Relaxed structures from a DFT study of Fe on B's site in BN (P63/mmc)

They can include metastable forms and reference structures, such as a clean host or a free molecule. Learned potentials proposed many of the starting structures, and made any amorphous part.

A periodic cell (B47FeN48, charge +1, net moment 4 μB), relaxed in HSE06:
96
Lattice="3.7508 -6.4965 6.5286 -7.5016 0 6.5286 -5.001 -8.662 0" pbc="T T T"
N -2.514 -5.785 1.646
B -1.256 -5.062 1.608
B -3.745 -5.02 1.648
N -3.752 -3.587 1.564
N -1.254 -3.619 1.588
B -2.497 -2.891 1.562
B 0.003 -2.912 1.597
N 0.01 -1.466 1.618
N -2.505 -1.449 1.554
B -1.244 -0.772 1.602
B -3.708 -9.452 1.653
N -6.359 -7.996 1.725
B -2.466 -7.235 1.663
N -3.642 -8.047 1.815
N -5.039 -5.627 1.798
Fe -5.035 -7.231 2.597
N -4.999 -7.216 4.749
B -3.749 -12.273 4.9
N -2.499 -11.551 4.907
N -5.001 -11.548 4.903
B -7.51 -10.109 4.908
B -4.999 -10.112 4.918
B -2.492 -10.113 4.913
N -8.752 -9.383 4.896
N -6.252 -9.384 4.914
N -3.748 -9.386 4.924
N -1.248 -9.385 4.895
B -6.278 -7.955 4.905
B -3.721 -7.957 4.9
B -8.762 -7.942 4.91
B -1.24 -7.944 4.901
N -7.503 -7.218 4.917
N -2.496 -7.219 4.917
N 0.002 -7.217 4.885
B -7.508 -5.769 4.917
B -2.495 -5.772 4.914
B 0.002 -5.774 4.89
B -5.001 -5.741 4.902
N -1.251 -5.052 4.897
N 1.251 -5.053 4.894
N -6.252 -5.05 4.922
N -3.749 -5.049 4.919
B -6.254 -3.599 4.906
B -3.752 -3.6 4.909
B -1.25 -3.609 4.9
N -5.002 -2.886 4.895
N -2.5 -2.886 4.9
B -5.005 -1.442 4.892
B -3.799 -13.678 8.14
N -6.254 -12.265 8.133
B -7.503 -11.552 8.133
B -5.018 -11.529 8.133
N -9.972 -10.15 8.111
N -7.494 -10.111 8.128
N -5.007 -10.091 8.126
N -2.52 -10.053 8.096
B -8.737 -9.399 8.121
B -6.254 -9.378 8.127
B -3.768 -9.351 8.108
B -1.254 -9.359 8.096
N -8.73 -7.953 8.117
N -6.248 -7.937 8.117
N -3.757 -7.918 8.111
N -1.249 -7.923 8.099
B -7.493 -7.22 8.122
B -5.005 -7.209 8.131
B -2.502 -7.207 8.115
B -0.002 -7.21 8.093
N -7.508 -5.78 8.133
N -5.006 -5.773 8.129
N -2.504 -5.771 8.126
N -0.016 -5.766 8.102
B -6.257 -5.061 8.134
B -3.752 -5.058 8.134
B -1.265 -5.042 8.12
N -6.251 -3.624 8.13
N -3.743 -3.623 8.13
B -4.99 -2.919 8.12
N -3.764 -12.245 8.151
B -2.538 -11.475 8.172
B -7.505 -14.437 11.422
N -8.752 -13.715 11.419
N -6.253 -13.715 11.432
B -8.75 -12.274 11.426
B -6.253 -12.272 11.428
N -7.5 -11.55 11.424
N -5 -11.549 11.428
B -7.498 -10.108 11.416
B -5.001 -10.104 11.417
N -6.25 -9.384 11.407
N -3.751 -9.382 11.418
B -6.249 -7.941 11.407
B -3.751 -7.937 11.413
N -5.001 -7.218 11.412
N -2.5 -7.218 11.418
B -4.999 -5.774 11.415

A periodic cell (B47FeN48, net moment 1 μB), relaxed in HSE06:
96
Lattice="3.7508 -6.4965 6.5286 -7.5016 0 6.5286 -5.001 -8.662 0" pbc="T T T"
N -3.646 -8.001 1.457
B -3.724 -9.406 1.598
B -2.468 -7.23 1.599
N -2.498 -5.775 1.605
B -3.747 -5.026 1.61
B 0 -2.886 1.649
N 0.002 -1.446 1.602
B -1.271 -0.738 1.61
B -1.251 -5.055 1.651
N -3.749 -3.59 1.727
N -1.248 -3.611 1.675
B -2.501 -2.887 1.721
N -2.516 -1.455 1.727
B -3.756 -12.268 4.862
N -5 -11.549 4.883
N -2.502 -11.547 4.852
B -7.498 -10.107 4.902
B -5.001 -10.104 4.885
B -2.503 -10.098 4.873
N -8.75 -9.385 4.901
N -6.25 -9.384 4.894
N -3.751 -9.383 4.883
N -1.25 -9.383 4.893
B -8.743 -7.943 4.878
B -6.248 -7.94 4.884
B -3.753 -7.938 4.886
B -1.254 -7.939 4.898
N -7.499 -7.218 4.882
N -5 -7.218 4.891
N -2.501 -7.218 4.898
N -0.001 -7.218 4.899
B -7.499 -5.776 4.881
B -5.001 -5.777 4.89
B -2.503 -5.776 4.9
B -0.008 -5.777 4.885
N -6.251 -5.053 4.89
N -3.75 -5.054 4.904
N -1.251 -5.053 4.9
N 1.247 -5.053 4.857
B -6.25 -3.612 4.893
B -3.749 -3.612 4.907
B -1.251 -3.609 4.899
N -5 -2.889 4.907
N -2.499 -2.888 4.913
B -4.994 -1.449 4.892
Fe -1.248 -13.716 7.132
N -2.602 -14.494 7.983
N -1.252 -12.154 7.981
B -3.78 -13.724 8.123
N -3.755 -12.269 8.116
B -2.508 -11.519 8.123
N -6.252 -12.272 8.186
B -7.497 -11.552 8.194
B -4.999 -11.55 8.166
N -9.98 -10.129 8.219
N -7.491 -10.112 8.199
N -5.001 -10.105 8.186
N -2.513 -10.08 8.229
B -8.738 -9.391 8.212
B -6.246 -9.385 8.193
B -3.757 -9.372 8.21
B -1.254 -9.375 8.244
N -8.721 -7.948 8.219
N -6.243 -7.942 8.198
N -3.756 -7.932 8.206
N -1.26 -7.935 8.241
B -7.487 -7.219 8.204
B -5.001 -7.216 8.194
B -2.505 -7.217 8.217
B -0.01 -7.219 8.243
N -7.498 -5.774 8.187
N -5.003 -5.774 8.193
N -2.511 -5.775 8.21
N -0.029 -5.777 8.228
B -6.252 -5.052 8.186
B -3.754 -5.055 8.192
B -1.263 -5.053 8.21
N -6.25 -3.612 8.185
N -3.746 -3.616 8.202
B -4.994 -2.899 8.204
B -7.479 -14.45 11.387
N -6.248 -13.715 11.385
B -6.246 -12.269 11.389
B -8.753 -12.246 11.382
N -7.5 -11.547 11.383
N -5.001 -11.55 11.405
B -7.502 -10.099 11.409
B -5.001 -10.107 11.414
N -6.251 -9.384 11.42
N -3.751 -9.384 11.416
B -6.257 -7.943 11.414
B -3.75 -7.946 11.4
N -5.002 -7.221 11.39
N -2.498 -7.221 11.394
B -5.024 -5.787 11.386
N -8.752 -13.715 11.46

A periodic cell (B47FeN48, charge +2, net moment 1 μB), relaxed in HSE06 with forces of up to 0.10 eV/Å left:
96
Lattice="3.7508 -6.4965 6.5286 -7.5016 0 6.5286 -5.001 -8.662 0" pbc="T T T"
N -3.676 -7.984 1.428
N -6.321 -7.98 1.498
B -3.731 -9.439 1.567
B -2.449 -7.202 1.603
N -2.491 -5.772 1.627
B -3.71 -5.026 1.601
B 0.008 -2.907 1.645
N 0.004 -1.451 1.599
B -1.258 -0.773 1.612
B -1.23 -5.05 1.658
N -3.75 -3.604 1.664
N -1.247 -3.61 1.661
B -2.494 -2.894 1.676
N -2.507 -1.452 1.676
B -3.759 -12.266 4.896
N -4.999 -11.549 4.886
N -2.5 -11.547 4.897
B -7.496 -10.109 4.886
B -5.001 -10.103 4.876
B -2.503 -10.093 4.868
N -8.748 -9.385 4.885
N -6.249 -9.384 4.872
N -3.75 -9.382 4.859
N -1.25 -9.382 4.871
B -8.739 -7.946 4.878
B -6.247 -7.941 4.869
B -3.752 -7.937 4.865
B -1.255 -7.937 4.874
N -7.499 -7.219 4.865
N -5 -7.217 4.857
N -2.501 -7.218 4.865
N -0.001 -7.218 4.883
B -7.498 -5.776 4.872
B -5.001 -5.775 4.871
B -2.503 -5.775 4.878
B -0.013 -5.778 4.885
N -6.252 -5.052 4.866
N -3.751 -5.054 4.872
N -1.251 -5.053 4.885
N 1.249 -5.053 4.91
B -6.248 -3.611 4.877
B -3.748 -3.612 4.884
B -1.252 -3.61 4.89
N -4.999 -2.888 4.879
N -2.498 -2.888 4.89
B -4.989 -1.452 4.883
Fe -1.263 -13.733 7.199
N -1.25 -12.188 7.939
B -3.802 -13.696 8.138
N -3.757 -12.265 8.121
B -2.539 -11.509 8.089
N -6.255 -12.269 8.183
B -7.505 -11.55 8.181
B -5.019 -11.536 8.164
N -9.989 -10.12 8.165
N -7.498 -10.107 8.175
N -5.005 -10.102 8.169
N -2.506 -10.091 8.164
B -8.738 -9.392 8.17
B -6.252 -9.378 8.174
B -3.763 -9.372 8.177
B -1.252 -9.373 8.185
N -8.739 -7.944 8.177
N -6.247 -7.938 8.182
N -3.752 -7.937 8.189
N -1.253 -7.938 8.2
B -7.485 -7.216 8.184
B -4.999 -7.216 8.186
B -2.507 -7.215 8.195
B -0.01 -7.222 8.204
N -7.497 -5.776 8.187
N -5.001 -5.775 8.198
N -2.503 -5.774 8.204
N -0.014 -5.776 8.199
B -6.246 -5.057 8.186
B -3.752 -5.056 8.187
B -1.265 -5.047 8.195
N -6.247 -3.614 8.181
N -3.749 -3.616 8.196
B -4.994 -2.904 8.181
N -6.248 -13.715 11.431
B -6.242 -12.266 11.417
N -7.501 -11.548 11.424
N -5.001 -11.549 11.405
B -7.503 -10.095 11.399
B -5.002 -10.104 11.403
N -6.253 -9.382 11.401
N -3.751 -9.383 11.409
B -3.751 -7.95 11.423
B -6.262 -7.944 11.406
N -5.002 -7.218 11.436
N -2.499 -7.22 11.435
B -7.459 -14.46 11.488
B -8.752 -12.224 11.484
B -5.042 -5.797 11.488
N -8.751 -13.715 11.731

A periodic cell (B47FeN48, net moment 5 μB), relaxed in DD-RSH-CAM with forces of up to 0.26 eV/Å left:
96
Lattice="3.7508 -6.4965 6.5286 -7.5016 0 6.5286 -5.001 -8.662 0" pbc="T T T"
N -3.747 -3.577 1.517
B -2.503 -2.885 1.527
N -2.527 -1.463 1.518
B -3.705 -9.42 1.644
B -2.446 -7.24 1.643
N -2.5 -5.775 1.639
B -1.254 -5.054 1.601
B -3.75 -5.004 1.63
N -1.249 -3.61 1.576
B -0.001 -2.884 1.602
N 0.001 -1.445 1.642
B -1.291 -0.747 1.633
N -6.403 -8.02 1.789
N -3.6 -8.027 1.774
N -5.009 -5.604 1.783
Fe -4.997 -7.219 2.645
N -5.001 -7.217 4.814
B -3.748 -12.274 4.903
N -2.499 -11.551 4.902
N -5.001 -11.549 4.912
B -7.51 -10.109 4.917
B -5.001 -10.112 4.931
B -2.493 -10.113 4.914
N -8.753 -9.383 4.903
N -6.254 -9.386 4.943
N -3.749 -9.387 4.94
N -1.249 -9.384 4.893
B -6.279 -7.956 4.934
B -3.725 -7.957 4.93
B -8.761 -7.941 4.919
B -1.241 -7.943 4.902
N -7.504 -7.218 4.944
N -2.498 -7.219 4.933
N 0.002 -7.219 4.882
B -7.509 -5.771 4.932
B -2.495 -5.772 4.923
B 0.003 -5.775 4.891
B -5.002 -5.743 4.933
N -6.254 -5.05 4.942
N -3.749 -5.05 4.938
N -1.25 -5.052 4.903
N 1.251 -5.053 4.89
B -6.254 -3.601 4.913
B -3.752 -3.602 4.915
B -1.25 -3.609 4.905
N -5.002 -2.886 4.9
N -2.502 -2.887 4.907
B -5.004 -1.441 4.894
N -6.256 -12.271 8.128
B -7.499 -11.555 8.126
B -5.002 -11.55 8.142
N -9.97 -10.145 8.093
N -7.488 -10.114 8.119
N -5.005 -10.103 8.124
N -2.526 -10.062 8.075
B -8.732 -9.396 8.103
B -6.246 -9.385 8.121
B -3.767 -9.363 8.099
B -1.259 -9.367 8.064
N -8.702 -7.95 8.091
N -6.239 -7.939 8.112
N -3.761 -7.925 8.1
N -1.267 -7.931 8.069
B -7.479 -7.217 8.11
B -5.002 -7.211 8.124
B -2.51 -7.211 8.097
B -0.018 -7.218 8.064
N -7.498 -5.773 8.127
N -5.007 -5.773 8.123
N -2.52 -5.774 8.109
N -0.051 -5.775 8.075
B -6.255 -5.051 8.13
B -3.758 -5.055 8.125
B -1.278 -5.051 8.102
N -6.252 -3.614 8.129
N -3.746 -3.621 8.122
B -4.99 -2.908 8.114
B -3.806 -13.731 8.176
N -3.76 -12.267 8.183
B -2.515 -11.494 8.174
B -7.505 -14.436 11.424
N -8.751 -13.715 11.411
N -6.253 -13.715 11.431
B -8.75 -12.274 11.425
B -6.253 -12.272 11.429
N -7.5 -11.55 11.417
N -5.001 -11.548 11.435
B -7.499 -10.108 11.413
B -5.001 -10.103 11.419
N -6.25 -9.384 11.403
N -3.75 -9.382 11.42
B -6.248 -7.94 11.406
B -3.751 -7.937 11.414
N -5 -7.218 11.405
N -2.5 -7.218 11.415
B -4.998 -5.774 11.418

A periodic cell (B47FeN48, charge -1, net moment 4 μB), relaxed in DD-RSH-CAM with forces of up to 0.16 eV/Å left:
96
Lattice="3.7508 -6.4965 6.5286 -7.5016 0 6.5286 -5.001 -8.662 0" pbc="T T T"
N -3.749 -3.574 1.48
B -2.509 -2.884 1.491
N -2.533 -1.464 1.474
B -3.709 -9.395 1.625
B -2.459 -7.244 1.631
N -2.493 -5.77 1.634
B -1.258 -5.052 1.592
B -3.763 -5.011 1.628
N -1.251 -3.607 1.557
B -0.003 -2.876 1.589
N -0.001 -1.446 1.625
B -1.296 -0.732 1.619
N -3.6 -8.019 1.734
N -6.415 -8.027 1.793
N -5.001 -5.603 1.795
Fe -4.999 -7.241 2.775
B -3.748 -12.273 4.902
N -2.499 -11.55 4.896
N -5.001 -11.549 4.914
B -7.507 -10.107 4.927
B -5 -10.11 4.95
B -2.497 -10.111 4.912
N -8.752 -9.383 4.908
N -1.25 -9.384 4.881
B -8.759 -7.94 4.933
B -1.244 -7.942 4.894
N -2.496 -7.218 4.939
N 0.001 -7.217 4.87
B -2.497 -5.772 4.927
B 0.003 -5.773 4.886
N -1.25 -5.052 4.898
N 1.252 -5.053 4.884
B -6.253 -3.604 4.911
B -3.751 -3.604 4.912
B -1.249 -3.609 4.904
N -5.002 -2.886 4.895
N -2.5 -2.886 4.904
B -5.004 -1.442 4.893
N -6.253 -9.387 4.978
N -3.75 -9.386 4.953
B -6.274 -7.952 5.002
B -3.733 -7.95 4.957
N -7.506 -7.216 4.98
N -5.004 -7.219 4.959
B -7.506 -5.77 4.952
B -5.002 -5.753 4.962
N -6.253 -5.049 4.959
N -3.749 -5.048 4.951
B -1.26 -9.371 8.035
N -1.272 -7.931 8.044
B -0.021 -7.219 8.029
N -0.057 -5.778 8.045
N -6.257 -12.274 8.123
B -7.495 -11.554 8.123
B -4.995 -11.555 8.142
N -9.967 -10.144 8.076
N -7.486 -10.114 8.117
N -5.001 -10.104 8.127
N -2.525 -10.063 8.057
B -8.733 -9.394 8.091
B -6.242 -9.389 8.124
B -3.76 -9.366 8.094
N -8.695 -7.951 8.077
N -6.236 -7.943 8.119
N -3.762 -7.925 8.104
B -7.479 -7.219 8.108
B -5.002 -7.211 8.127
B -2.511 -7.212 8.085
N -7.496 -5.774 8.126
N -5.008 -5.771 8.129
N -2.523 -5.774 8.104
B -3.76 -5.054 8.124
B -1.276 -5.055 8.088
B -6.258 -5.047 8.129
N -6.249 -3.611 8.123
N -3.742 -3.62 8.12
B -4.989 -2.902 8.106
B -3.794 -13.741 8.174
N -3.762 -12.267 8.186
B -2.494 -11.51 8.179
B -7.504 -14.435 11.428
N -8.751 -13.715 11.408
N -6.252 -13.714 11.431
B -8.75 -12.274 11.426
B -6.254 -12.271 11.432
N -7.501 -11.549 11.41
N -5.002 -11.549 11.437
B -7.5 -10.107 11.407
B -5.001 -10.105 11.415
N -6.249 -9.384 11.392
N -3.751 -9.382 11.412
B -6.249 -7.94 11.399
B -3.75 -7.937 11.41
N -5 -7.218 11.398
N -2.5 -7.218 11.409
B -4.997 -5.774 11.417

A periodic cell (B47FeN48, charge -3, net moment 2 μB), relaxed in DD-RSH-CAM with forces of up to 0.12 eV/Å left:
96
Lattice="3.7508 -6.4965 6.5286 -7.5016 0 6.5286 -5.001 -8.662 0" pbc="T T T"
N -3.748 -3.582 1.509
B -2.509 -2.883 1.523
N -2.524 -1.459 1.509
B -3.715 -9.38 1.648
B -2.484 -7.251 1.646
N -2.498 -5.773 1.644
B -1.263 -5.059 1.601
B -3.78 -5.033 1.638
N -1.252 -3.61 1.571
B -0.005 -2.872 1.603
N -0.001 -1.446 1.646
B -1.284 -0.707 1.641
N -6.375 -8 1.79
N -3.633 -8.007 1.762
N -5.01 -5.64 1.788
Fe -4.998 -7.221 3.015
B -6.223 -7.923 4.801
B -3.779 -7.926 4.797
B -5.003 -5.807 4.798
B -3.748 -12.276 4.913
N -4.995 -11.564 4.927
N -2.499 -11.557 4.903
B -7.487 -10.105 4.9
B -4.999 -10.114 4.94
B -2.515 -10.106 4.907
N -8.751 -9.383 4.878
N -6.248 -9.405 4.925
N -3.751 -9.406 4.924
N -1.254 -9.382 4.876
B -8.745 -7.929 4.901
B -1.258 -7.929 4.889
N -7.521 -7.204 4.917
N -2.482 -7.207 4.911
N 0.006 -7.215 4.885
B -7.511 -5.769 4.931
B -2.494 -5.772 4.927
B 0.007 -5.773 4.906
N -1.235 -5.051 4.918
N 1.259 -5.057 4.898
N -6.272 -5.041 4.919
N -3.732 -5.045 4.916
B -6.256 -3.619 4.894
B -3.743 -3.622 4.895
B -1.244 -3.613 4.914
N -5 -2.888 4.875
N -2.494 -2.89 4.903
B -4.993 -1.448 4.877
N -5.001 -7.217 5.247
N -6.256 -12.272 8.123
B -7.496 -11.553 8.116
B -4.991 -11.554 8.144
N -9.972 -10.142 8.086
N -7.49 -10.113 8.117
N -5.003 -10.102 8.125
N -2.522 -10.063 8.072
B -8.74 -9.391 8.099
B -6.244 -9.384 8.111
B -3.759 -9.364 8.089
B -1.257 -9.377 8.059
N -8.706 -7.951 8.088
N -6.239 -7.943 8.112
N -3.756 -7.925 8.101
N -1.263 -7.934 8.064
B -7.482 -7.223 8.099
B -5.001 -7.211 8.051
B -2.508 -7.218 8.082
B -0.012 -7.218 8.057
N -7.498 -5.775 8.123
N -5.011 -5.768 8.116
N -2.52 -5.777 8.102
N -0.05 -5.777 8.067
B -3.762 -5.059 8.108
B -1.272 -5.056 8.093
B -6.258 -5.048 8.114
N -6.251 -3.608 8.124
N -3.742 -3.621 8.116
B -4.99 -2.902 8.106
B -3.772 -13.742 8.186
N -3.761 -12.266 8.195
B -2.486 -11.518 8.186
B -7.502 -14.436 11.435
N -8.751 -13.716 11.414
N -6.258 -13.71 11.425
B -8.755 -12.274 11.437
B -6.26 -12.268 11.432
N -7.509 -11.545 11.415
N -5.019 -11.539 11.442
B -7.513 -10.1 11.411
B -5.008 -10.102 11.422
N -6.257 -9.379 11.403
N -3.758 -9.378 11.417
B -6.252 -7.936 11.411
B -3.748 -7.939 11.413
N -4.998 -7.218 11.411
N -2.498 -7.218 11.409
B -4.995 -5.775 11.432

A periodic cell (B47FeN48, charge +1), relaxed in DD-RSH-CAM with forces of up to 0.22 eV/Å left:
96
Lattice="3.7508 -6.4965 6.5286 -7.5016 0 6.5286 -5.001 -8.662 0" pbc="T T T"
N -3.657 -7.995 1.424
B -3.727 -9.422 1.57
B -2.456 -7.22 1.569
N -2.496 -5.774 1.577
B -1.241 -5.052 1.633
B -3.732 -5.021 1.576
B 0.004 -2.895 1.634
N 0.001 -1.448 1.579
B -1.268 -0.754 1.578
N -3.746 -3.595 1.673
N -1.247 -3.611 1.65
B -2.498 -2.889 1.677
N -2.511 -1.455 1.675
B -3.759 -12.266 4.903
N -5 -11.549 4.885
N -2.501 -11.548 4.909
B -7.497 -10.108 4.887
B -5.001 -10.103 4.879
B -2.504 -10.094 4.881
N -8.75 -9.385 4.889
N -6.25 -9.384 4.878
N -3.751 -9.382 4.871
N -1.251 -9.383 4.885
B -8.74 -7.945 4.883
B -6.247 -7.941 4.873
B -3.753 -7.937 4.873
B -1.254 -7.938 4.884
N -7.5 -7.219 4.872
N -5 -7.219 4.877
N -2.5 -7.219 4.878
N -0.001 -7.218 4.889
B -7.498 -5.776 4.877
B -5 -5.777 4.877
B -2.504 -5.776 4.882
B -0.012 -5.778 4.888
N -6.251 -5.053 4.877
N -3.751 -5.054 4.883
N -1.252 -5.054 4.884
N 1.249 -5.053 4.913
B -6.249 -3.613 4.885
B -3.748 -3.612 4.887
B -1.252 -3.61 4.887
N -5 -2.889 4.888
N -2.499 -2.888 4.89
B -4.991 -1.452 4.892
Fe -1.25 -13.714 7.208
N -2.592 -14.487 7.957
N -1.252 -12.167 7.954
B -3.794 -13.713 8.1
N -3.757 -12.267 8.1
B -2.524 -11.513 8.098
N -6.254 -12.272 8.185
B -7.5 -11.55 8.192
B -5.01 -11.543 8.158
N -9.986 -10.126 8.187
N -7.497 -10.109 8.19
N -5.002 -10.103 8.179
N -2.512 -10.085 8.188
B -8.74 -9.39 8.184
B -6.249 -9.384 8.186
B -3.76 -9.37 8.193
B -1.254 -9.376 8.2
N -8.727 -7.944 8.181
N -6.244 -7.941 8.195
N -3.754 -7.932 8.204
N -1.254 -7.938 8.212
B -7.484 -7.218 8.189
B -5 -7.216 8.197
B -2.504 -7.217 8.207
B -0.009 -7.22 8.203
N -7.497 -5.775 8.181
N -5.002 -5.774 8.206
N -2.509 -5.776 8.214
N -0.024 -5.775 8.194
B -6.249 -5.054 8.189
B -3.753 -5.056 8.198
B -1.266 -5.051 8.199
N -6.249 -3.613 8.184
N -3.747 -3.616 8.208
B -4.993 -2.902 8.195
N -6.249 -13.716 11.439
B -6.244 -12.267 11.429
N -7.501 -11.548 11.438
N -5.001 -11.55 11.41
B -7.503 -10.096 11.413
B -5.001 -10.106 11.411
N -6.252 -9.383 11.409
N -3.751 -9.383 11.417
B -6.261 -7.944 11.415
B -3.75 -7.949 11.435
N -5.002 -7.219 11.443
N -2.499 -7.22 11.446
B -7.461 -14.46 11.511
B -8.753 -12.225 11.509
B -5.041 -5.797 11.511
N -8.752 -13.715 11.773

A periodic cell (B47FeN48, charge +1, net moment 4 μB), relaxed in DD-RSH-CAM with forces of up to 0.14 eV/Å left:
96
Lattice="3.7508 -6.4965 6.5286 -7.5016 0 6.5286 -5.001 -8.662 0" pbc="T T T"
N -3.61 -7.998 1.501
B -3.711 -9.412 1.618
B -2.432 -7.242 1.647
B 0.006 -2.879 1.647
N 0.001 -1.436 1.612
B -1.281 -0.741 1.625
N -2.479 -5.779 1.689
B -3.683 -5.014 1.695
B -1.227 -5.05 1.682
N -3.742 -3.596 1.716
N -1.243 -3.609 1.672
B -2.487 -2.884 1.699
N -2.522 -1.46 1.701
N 1.248 -5.053 4.845
B -3.759 -12.268 4.853
N -5 -11.549 4.882
N -2.501 -11.548 4.853
B -7.496 -10.108 4.895
B -5.001 -10.103 4.883
B -2.504 -10.095 4.867
N -8.749 -9.385 4.884
N -6.249 -9.384 4.89
N -3.75 -9.382 4.881
N -1.251 -9.382 4.884
B -8.74 -7.945 4.867
B -6.247 -7.941 4.887
B -3.753 -7.937 4.888
B -1.255 -7.937 4.887
N -7.499 -7.218 4.879
N -5.001 -7.217 4.894
N -2.502 -7.217 4.893
N -0.002 -7.218 4.882
B -7.5 -5.776 4.881
B -5.001 -5.777 4.899
B -2.503 -5.775 4.896
B -0.011 -5.777 4.87
N -6.251 -5.052 4.883
N -3.751 -5.052 4.894
N -1.252 -5.053 4.892
B -6.25 -3.61 4.888
B -3.748 -3.61 4.901
B -1.251 -3.61 4.894
N -5 -2.889 4.889
N -2.498 -2.888 4.903
B -4.99 -1.451 4.874
Fe -1.244 -13.747 7.107
N -2.635 -14.488 8.029
N -1.251 -12.084 7.989
B -3.815 -13.735 8.172
N -6.262 -12.277 8.197
N -3.773 -12.273 8.208
B -7.503 -11.554 8.188
B -5.022 -11.548 8.203
B -2.57 -11.505 8.209
N -9.975 -10.132 8.213
N -7.49 -10.114 8.191
N -5.003 -10.107 8.189
N -2.518 -10.086 8.226
B -8.731 -9.396 8.207
B -6.248 -9.386 8.185
B -3.77 -9.369 8.195
B -1.255 -9.375 8.228
N -8.698 -7.951 8.225
N -6.237 -7.945 8.186
N -3.758 -7.937 8.183
N -1.265 -7.947 8.214
B -7.471 -7.217 8.204
B -5.001 -7.216 8.177
B -2.512 -7.221 8.195
B -0.018 -7.226 8.223
N -7.487 -5.772 8.193
N -5.002 -5.776 8.183
N -2.521 -5.782 8.199
N -0.051 -5.784 8.228
B -3.759 -5.055 8.177
B -1.282 -5.057 8.209
B -6.244 -5.048 8.18
N -6.25 -3.609 8.18
N -3.748 -3.618 8.196
B -4.993 -2.901 8.194
B -7.468 -14.457 11.371
N -6.247 -13.715 11.373
B -6.244 -12.269 11.381
B -8.752 -12.236 11.372
N -7.501 -11.547 11.383
N -5.002 -11.549 11.405
B -7.504 -10.095 11.397
B -5.002 -10.105 11.406
N -6.253 -9.383 11.406
N -3.751 -9.383 11.404
B -6.261 -7.944 11.395
B -3.751 -7.947 11.382
N -5.003 -7.221 11.372
N -2.497 -7.222 11.374
B -5.034 -5.794 11.37
N -8.751 -13.717 11.514

A periodic cell (B47FeN48, charge +1, net moment 4 μB), relaxed in DD-RSH-CAM with forces of up to 0.19 eV/Å left:
96
Lattice="3.7508 -6.4965 6.5286 -7.5016 0 6.5286 -5.001 -8.662 0" pbc="T T T"
N -2.513 -1.457 1.54
B -3.699 -9.434 1.617
B -2.461 -7.241 1.646
N -2.508 -5.783 1.648
B -1.255 -5.064 1.611
B -3.748 -5.015 1.634
N -3.748 -3.581 1.556
N -1.25 -3.618 1.585
B -2.497 -2.899 1.558
B 0.006 -2.911 1.577
N 0.012 -1.463 1.571
B -1.252 -0.801 1.558
N -6.423 -8.034 1.777
N -3.633 -8.037 1.771
N -5.026 -5.626 1.761
Fe -4.993 -7.213 2.677
N -5 -7.217 4.802
B -3.749 -12.272 4.899
N -2.5 -11.551 4.903
N -5.001 -11.547 4.906
B -7.512 -10.11 4.916
B -5 -10.112 4.931
B -2.491 -10.114 4.917
N -8.753 -9.383 4.898
N -6.253 -9.385 4.929
N -3.748 -9.386 4.941
N -1.248 -9.385 4.9
B -6.282 -7.957 4.948
B -3.718 -7.959 4.943
B -8.764 -7.942 4.916
B -1.239 -7.945 4.908
N -7.503 -7.219 4.93
N -2.496 -7.219 4.939
N 0.002 -7.218 4.89
B -7.509 -5.769 4.932
B -2.495 -5.771 4.931
B 0.002 -5.775 4.893
B -5.001 -5.737 4.946
N -1.251 -5.053 4.906
N 1.251 -5.053 4.897
N -6.252 -5.05 4.94
N -3.75 -5.049 4.942
B -6.255 -3.599 4.913
B -3.752 -3.598 4.918
B -1.25 -3.609 4.904
N -5.002 -2.886 4.901
N -2.501 -2.886 4.905
B -5.005 -1.442 4.895
B -3.829 -13.671 8.098
N -6.254 -12.264 8.126
N -3.762 -12.246 8.107
B -7.502 -11.549 8.129
B -5.016 -11.528 8.113
B -2.517 -11.479 8.142
N -9.968 -10.147 8.092
N -7.491 -10.111 8.123
N -5.004 -10.091 8.118
N -2.519 -10.054 8.084
B -8.733 -9.395 8.11
B -6.251 -9.379 8.125
B -3.765 -9.352 8.103
B -1.253 -9.362 8.089
N -8.719 -7.951 8.103
N -6.243 -7.937 8.117
N -3.758 -7.918 8.113
N -1.254 -7.923 8.097
B -7.488 -7.219 8.119
B -5.005 -7.207 8.134
B -2.506 -7.207 8.118
B -0.013 -7.216 8.084
N -7.504 -5.778 8.134
N -5.003 -5.771 8.131
N -2.508 -5.771 8.131
N -0.031 -5.768 8.089
B -6.256 -5.059 8.134
B -3.753 -5.054 8.137
B -1.276 -5.038 8.12
N -6.247 -3.622 8.123
N -3.743 -3.62 8.128
B -4.988 -2.913 8.111
B -7.506 -14.437 11.421
N -8.753 -13.715 11.415
N -6.253 -13.716 11.429
B -8.75 -12.274 11.424
B -6.254 -12.272 11.428
N -7.5 -11.551 11.421
N -5 -11.55 11.431
B -7.498 -10.109 11.416
B -5.001 -10.105 11.418
N -6.25 -9.385 11.408
N -3.751 -9.382 11.419
B -6.25 -7.942 11.408
B -3.751 -7.938 11.413
N -5.001 -7.218 11.414
N -2.501 -7.218 11.416
B -4.998 -5.775 11.41
